Computed values

r2SCAN+rVV10 predicts that orthorhombic Ag2CdO4C (space group Pmn2_1) has a calculated density of 6.02 g/cm^3, a formation energy with respect to competing phases of 223 meV/atom and an atomization energy per atom of 4.15 eV/atom.

HSE06 hybrid DFT gives tetragonal copper indium ditelluride (space group I-42d) a calculated bandgap of 0.98 eV. Measurements on CuInTe2 (I-42d) find a band gap of 0.95 eV.

r2SCAN meta-GGA predicts that orthorhombic KLuMgCN2F4 (space group Pnma) has a net spin moment of 0.00 Bohr magnetons per atom.

rev-vdW-DF2 predicts that orthorhombic IrBiTe (space group Pca2_1) has an E_f of -0.19 eV/atom.

r2SCAN+rVV10 gives trigonal Zn5Au4K3 (space group P-3m1) a calculated density of 6.77 g/cm^3, an atomization energy per atom of 2.41 eV/atom and a density of states at the Fermi level of 0.29 per eV per atom.

Pollmann-Büttner model on r2SCAN+rVV10, with the ions' screening gives monoclinic InLi4NaO4 (space group P2/m) a direct-exciton E_B with ionic screening included of 0.2055 eV and a direct exciton radius including ionic screening of 4.8 Å.

r2SCAN meta-GGA gives rhombohedral InHg (space group R-3m) a mean atomic volume of 25.8 Å³ per atom. Experiment gives it a volume of 24.25 Å³/atom (diffraction).

DFT (PBEsol) predicts that LiLu2Ir (space group Fm-3m) has a calculated density of 12.08 g/cm^3 and a density of states at the Fermi level of 0.44 per eV per atom.

r2SCAN+rVV10 gives NpCl4 (space group I41/amd) a net spin moment of 0.60 Bohr magnetons per atom.

HSE06 hybrid DFT gives tetragonal ReVO6 (space group P4mm) a calculated bandgap of 0.74 eV.

HSE06 hybrid DFT predicts that rhombohedral WSc6O12 (space group R-3) has a calculated bandgap of 4.68 eV.

PET-MAD predicts that hexagonal Al3BC3 (space group P6_3/mmc) (temperature: 1600) has an average linear CTE (300–1600 K, MD with a universal MLIP) of 8.0 ppm/°C.

r2SCAN+rVV10 predicts that rhombohedral ordered PtSe0.5S1.5 (space group R-3m) has an E_f of -0.43 eV/atom.

DFT (PBEsol) gives tetragonal TiGeSb (space group P4/nmm) an electrical resistivity due to phonon scattering at 300 K along the least resistive direction of 16.03 micro-ohm cm, a ρ_max/ρ_min over crystal directions of 3.78, a phonon-limited electrical resistivity at 77 K from the Ziman formula of 2.65 micro-ohm cm, a temperature coefficient of the phonon-limited resistivity at 300 K of 0.38 % per K, an electron momentum relaxation time at 300 K (Drude model) of 14.3 fs and a plasma frequency (PBEsol) of 4.01 eV.

r2SCAN, of the electrons alone, at long wavelengths gives NaICl4 (space group C2/m) a RI of 1.834 and a birefringence of 0.252.

r2SCAN+rVV10 predicts that cubic CdBa (space group Pm-3m) has a calculated density of 5.61 g/cm^3, a formation energy with respect to competing phases of -24 meV/atom, an atomization energy per atom of 2.12 eV/atom and a density of states at the Fermi level of 0.69 per eV per atom.

r2SCAN+rVV10 gives hexagonal ScCuO3 (space group P6_3/mmc) a net spin moment of 0.05 Bohr magnetons per atom.

the Bethe-Salpeter equation (on r2SCAN's bands) gives karrooite (magnesium dititanate) (space group Cmcm) a Bethe-Salpeter binding energy E_b of the first singlet exciton of 0.699 eV, a first bright exciton energy above S_1 of 182 meV, an energy spacing from the lowest singlet exciton (S_1) to the first nondark one of 182 meV, a total oscillator strength of the lowest bright exciton of 2.15 per nm³, an oscillator strength of the first bright exciton along its strongest polarization direction of 6.4 per nm³ and a ΔE_ST of 35.2 meV.

HSE06 hybrid DFT predicts that CsInSe2 (space group I4/mcm) has a calculated minimum direct band gap of 2.70 eV.

r2SCAN+rVV10 predicts that orthorhombic SnTlBr2F (space group Imm2) has a calculated density of 6.08 g/cm^3, a formation energy with respect to competing phases of 37 meV/atom and an atomization energy per atom of 3.28 eV/atom.

r2SCAN+rVV10 predicts that tetragonal Ba2SbI (space group I4_1/amd) has a calculated density of 4.88 g/cm^3 and an atomization energy per atom of 3.83 eV/atom.

GW (G₀W₀@r2SCAN) gives monoclinic Cs2TeSeS (space group Cc) (start: r²SCAN) a calculated bandgap of 2.40 eV.

HSE06 hybrid DFT predicts that Nd2CuO4-type PdLa2O4 has a calculated bandgap of 0.57 eV.

r2SCAN meta-GGA predicts that rhombohedral lanthanum tungsten nitride (space group R3c) has an E_f of -1.22 eV/atom.

r2SCAN meta-GGA gives tetragonal PdRhTh4 (space group I422) a mean atomic volume of 26.1 Å³ per atom.

r2SCAN meta-GGA gives CaPtAl (space group Pnma) a Fermi velocity of 5.48 10⁵ m/s.

r2SCAN meta-GGA predicts that antiperovskite Pt3SrP has a v_F (rms) of 4.62 10⁵ m/s.

HSE06 hybrid DFT gives orthorhombic Ta2MgO3N2 (space group Cmcm) a calculated minimum direct band gap of 3.32 eV.

r2SCAN+rVV10 predicts that tetragonal TiNiBa2O5 (space group P4/mmm) has a net spin moment of 0.22 Bohr magnetons per atom.

r2SCAN meta-GGA gives orthorhombic Sc2LiO3 (space group Cmmm) a principal plasma energy ratio ħω_p,mid/ħω_p,max of 0.85, an avg. imaginary dielectric constant from band-to-band transitions (800–2500 nm) of 1.3, an average C_abs/V of a small sphere in water (λ = 700–1350 nm) of 27.9 μm² per μm³ and an average C_abs/V of a small sphere in water (λ = 400–700 nm) of 34.6 μm² per μm³.

r2SCAN+rVV10 predicts that Y2SiO4(CN2) (space group P-1) (remark: without LO-TO splitting) has a top zone-centre optical mode of 2087 cm-1.

r2SCAN meta-GGA predicts that rhombohedral TaSeS (space group R3m) has a calculated density of 7.38 g/cm^3, a formation energy with respect to competing phases of 1 meV/atom, an atomization energy per atom of 5.55 eV/atom and a density of states at the Fermi level of 0.52 per eV per atom.